{"compound": "rocksalt tin telluride", "space_group": "Fm3̄m", "method": "RPA@r2SCAN", "ΔHf [eV per atom]": -0.26, "experimental value": "formation enthalpy -60.6 kJ/mol (give or take 0.043, at 298 K, by mass spectrometry of the vapour)"}
{"compound": "orthorhombic Fe₅Co₂Ni", "space_group": "Cmm2", "system": "uniaxial strain ∥ [100]: -1%", "method": "r²SCAN", "net spin moment [μB per atom]": 2.21}
{"compound": "orthorhombic YGa", "space_group": "Cmcm", "system": "uniaxial strain ∥ [100]: -2%", "method": "BEEF-vdW", "DOS within ~0.2 eV of EF [states/eV per atom]": 0.894, "average vF [10⁵ m/s]": 2.930}
{"compound": "triclinic C₁₈H₁₀Cl₂O₂S₂", "space_group": "P1̄", "system": "at a pressure of 2 GPa", "method": "HSE06+D3", "calculated band-gap energy [eV]": 1.94, "experimental value": "C18H10Cl2O2S2 (P-1) at ambient pressure: optical gap 2.08 eV (295 K, optical spectroscopy)"}
{"compound": "Zr2RuSi3", "space_group": "P63/mmc", "method": "r²SCAN", "volume per atom [Å^3/atom]": 15.2}
{"compound": "trigonal Zr₂TiVS₈", "space_group": "P3̄m1", "system": "at a pressure of 1 GPa", "method": "BEEF-vdW", "calculated band-gap energy [eV]": 0.00}
{"compound": "monoclinic NiWO₄ (nickel tungstate)", "space_group": "P2/c", "system": "90° spin-spiral state", "method": "HSEsol", "largest single-site spin moment (m_max) [μB]": 1.687, "energy measured from the state obtained with initially parallel spins [meV per Ni atom]": -2.137, "experimental value": "NiWO4 (P2/c): ordered moment 2.25 μB (for Ni, by neutron diffraction, on a single crystal)"}
{"compound": "monoclinic Ti₂HfTaC₂N₂", "space_group": "C2/m", "method": "r²SCAN", "DOS within ~0.4 eV of EF [states/eV per atom]": 0.332}
{"compound": "NbNiSi", "space_group": "Imm2", "method": "SevenNet-0 (machine-learned potential)", "ΔHf [eV per atom]": -0.66}
{"compound": "InNbF5", "space_group": "Imma", "method": "r²SCAN", "DOS within ~0.4 eV of EF [states/eV per atom]": 0.447}
{"compound": "monoclinic C₃H₅N₃O₄", "space_group": "Cc", "system": "at a pressure of 6 GPa", "method": "r2SCAN+D3(BJ)", "volume per atom [Å^3/atom]": 7.6, "experimental value": "C3H5N3O4 (Cc) at ambient pressure: volume 9.47 Å³/atom (173 K, diffraction)"}
{"compound": "rhombohedral Nb₃Sb₂", "space_group": "R3̄m", "method": "LDA", "DOS within ~0.2 eV of EF [states/eV per atom]": 0.692}
{"compound": "tetragonal CdNbPt₂", "space_group": "P4/mmm", "system": "cell parameters taken from MgNbPt₂", "method": "TPSS", "DOS within ~0.2 eV of EF [states/eV per atom]": 0.434}
{"compound": "cubic ZrRuFeSi", "space_group": "F4̄3m", "method": "r²SCAN", "hole conductivity effective mass (directional harmonic mean) [m_e]": 0.279, "Hill shear modulus [GPa]": 111.7, "Young's modulus E in the Hill approximation [GPa]": 287.4, "elastic stiffness coefficient c11 [GPa]": 403.5, "elastic stiffness coefficient c12 [GPa]": 135.4}
{"compound": "orthorhombic N (nitrogen)", "space_group": "Cmcm", "system": "at a pressure of 3 GPa", "method": "r²SCAN", "calculated minimum direct energy gap [eV]": 7.300, "experimental value": "N2 (Pa-3): optical gap 8.5 eV (film, 6 K, VUV absorption)"}
{"compound": "La2Mn3ZnSi4", "space_group": "P-4m2", "method": "SevenNet-l3i5 (machine-learned potential)", "elastic stiffness coefficient c44 [GPa]": 50.88, "Poisson's ratio (Hill)": 0.282, "longitudinal sound velocity vl (polycrystalline) [km/s]": 5.114, "shear sound speed (polycrystalline) [km/s]": 2.817, "θD from elastic constants [K]": 358.9}